ordered Ta<sub>0.5</sub>Nb<sub>0.5</sub>N [#51] by r2SCAN -> formation energy -1.31 eV/atom
NbHf<sub>5</sub>C<sub>6</sub> [#12] by r2SCAN -> formation energy -1.12 eV/atom
ordered In<sub>0.625</sub>Ga<sub>0.375</sub>Se [#156], shear strain of +3.6% between the [0001] and [1-100] directions by r2SCAN+D3(BJ) -> calculated E<sub>g</sub> (direct) 0.784 eV
LiHTaNbO<sub>6</sub> [#146] by SevenNet-0 (machine-learned potential) -> softest optical mode frequency at q = 0 (negative if unstable) -1611 cm-1
ordered LiTa<sub>0.5</sub>Nb<sub>0.5</sub>O<sub>3</sub> [#12] by HSE06@PBE -> calculated band gap 5.76 eV
half-Heusler NiScSb by PBEsol -> Hill-averaged Poisson ratio 0.239, polycrystalline longitudinal sound velocity 5.579 km/s, isotropic aggregate V<sub>S</sub> 3.268 km/s, elastic Debye temperature θ<sub>D</sub> 409.1 K
MoTiLi<sub>2</sub>O<sub>6</sub> [#148] by LDA (remark: without LO-TO splitting) -> highest-frequency Γ mode without LO–TO splitting 886 cm-1
RuPdNi2Ge4 [Pm], -0.75% biaxial strain in the (001) plane by PBE -> DOS within ~0.2 eV of E<sub>F</sub> 0.333 states/eV per atom, strain energy per atom 1.029 meV atom⁻¹, ⟨σ<sub>∥</sub>⟩ (tension positive) -1.457 GPa
Bi2P2Se3 [R-3m] by r2SCAN -> calculated band gap 0.00 eV
ordered Al<sub>1.5</sub>Ga<sub>0.5</sub>S<sub>3</sub> [#146], +2.25% [0001] uniaxial strain, lateral dimensions fixed by PBEsol -> calculated E<sub>g</sub> (direct) 1.970 eV
fluorite PrO<sub>2</sub>, 8 GPa by LDA -> net spin moment 0.33 μB/atom
Ni<sub>4</sub>Pd<sub>2</sub>PtFe [#25] by PBEsol -> DOS within ~0.2 eV of E<sub>F</sub> 1.124 states/eV per atom, spin polarization near the Fermi level -52.98 %, largest atomic spin magnetic moment 2.910 Bohr magnetons
In<sub>3</sub>Ni<sub>2</sub> [#164] by PBEsol -> volume 17.3 Å³/atom; vs experimental value: volume = 17.65 Å³/atom (diffraction)
WSnO<sub>5</sub> [#6], biaxially strained by +1.5% in the (001) plane by PBEsol -> distance from Sn to its farthest first-shell neighbor 2.145 angstrom, lattice strain perpendicular to the (001) planes -0.261 %
Sb<sub>2</sub>SeTe<sub>2</sub>, two-dimensional (2D) nanosheet, strained -1% along both in-plane axes by PET-OMat-S (machine-learned potential) (remark: without LO-TO splitting) -> highest-frequency Γ mode without LO–TO splitting 179 cm-1
Al<sub>2</sub>CS [#160], uniaxial [11-20] strain of +2% by PET-OMAD-S (machine-learned potential) -> softest optical mode frequency at q = 0 (negative if unstable) 139.9 cm-1
Ag<sub>3</sub>YC [#221], fixed ScAg<sub>3</sub>C cell by LDA -> DOS within ~0.2 eV of E<sub>F</sub> 0.699 states/eV per atom
TaScO<sub>4</sub> [#4] by PBEsol -> softest optical mode frequency at q = 0 (negative if unstable) 122.4 cm-1
MnMgTe<sub>2</sub> [#156] by PET-OMat-S+D3(BJ) (machine-learned potential) (remark: not the ground state) -> softest optical mode frequency at q = 0 (negative if unstable) 30.45 cm-1
ordered Mg<sub>0.5</sub>Zn<sub>0.5</sub>SiN<sub>2</sub> [#7], +2.4% [010] uniaxial strain, lateral dimensions fixed by HSE06 -> calculated E<sub>g</sub> (direct) 5.261 eV
Cu2TlSe2 [I4/mmm], -2.4% biaxial strain in the (100) plane by PBEsol -> cell length c 13.79 angstrom, density 8.269 g cm⁻³, mean nearest-neighbor separation 2.596 angstrom, distance from thallium to the closest atom in its first coordination shell 3.286 angstrom, distance from Tl to its farthest first-shell neighbor 3.286 angstrom, lattice strain perpendicular to the (100) planes 2.132 %; vs experimental value: unstrained Cu2TlSe2 (I4/mmm): c = 14.03 Å (single crystal, single-crystal X-ray diffraction)
WNi<sub>2</sub>CoO<sub>6</sub> [#146] by PBE (remark: doubtful) -> mean W-site bond distance (CN = 6) 1.958 angstrom
Ni<sub>6</sub>CoMn [#123], biaxially strained by -1.6% in the (001) plane by PET-OMat-S (machine-learned potential) -> strain energy per atom 4.406 meV atom⁻¹, ⟨σ<sub>∥</sub>⟩ (tension positive) -4.182 GPa
AlGaCO [#156], 15 GPa by MS2 (remark: doubtful: the average over energy may be far from the value at the Fermi level itself, and can even change the other way) -> DOS within ~0.2 eV of E<sub>F</sub> 0.080 states/eV per atom